According to DFT (r2SCAN), rhombohedral Nb5ZnC4 [R3m] (no spin) has a calculated band gap of 0.00 eV.

At the DFT (r2SCAN) level, a (102) slab of triclinic MoAs2S [P-1] shows a work function of 4.75 eV.

According to DFT (r2SCAN), 2H-WS2 has a volume of 19.1 Å³/atom. In experiments on it, the volume is 17.68 Å³/atom (diffraction).

At the DFT (r2SCAN) level, delta-AuSn [P63/mmc] shows a shear modulus of 23 GPa and a Young's modulus of 64 GPa. In the lab, AuSn (P63/mmc) shows a Young's modulus of 71 GPa (resonance).